First-principles data

sodium lutetium sulfide (NaLuS$_2$) (R$\bar{3}$m, no. 166) by DFT (LDA) => mean atomic volume 20.3 Å^3/atom; vs lab value: volume 21.49 Å³/atom (293 K, diffraction)
Co$_2$TiGa (Fm$\bar{3}$m, no. 225) by DFT (PBE) => mean atomic volume 12.4 Å^3/atom; vs lab value: volume 12.50 Å³/atom (diffraction)
kesterite copper zinc germanium sulfide by rev-vdW-DF2 => mean atomic volume 18.8 Å^3/atom
scheelite strontium tungstate (I4$_1$/a, no. 88) by r2SCAN0 => mean atomic volume 14.5 Å^3/atom
barium disilicate (BaSi$_2$O$_5$) (Pnma, no. 62) by r2SCAN+D3 => mean atomic volume 14.9 Å^3/atom; vs lab value: volume 15.05 Å³/atom (diffraction)
β-lead fluoride by MS2 => mean atomic volume 17.1 Å^3/atom; vs lab value: volume 17.46 Å³/atom (diffraction)
chalcopyrite zinc germanium arsenide by SCAN => mean atomic volume 22.4 Å^3/atom; vs lab value: volume 22.40 Å³/atom (diffraction)
thallium selenoiodide (Tl$_6$SeI$_4$) (P4/mnc, no. 128) by B3LYP (remark: it relaxed far from the starting structure) => mean atomic volume 47.6 Å^3/atom; vs lab value: volume 37.04 Å³/atom (diffraction)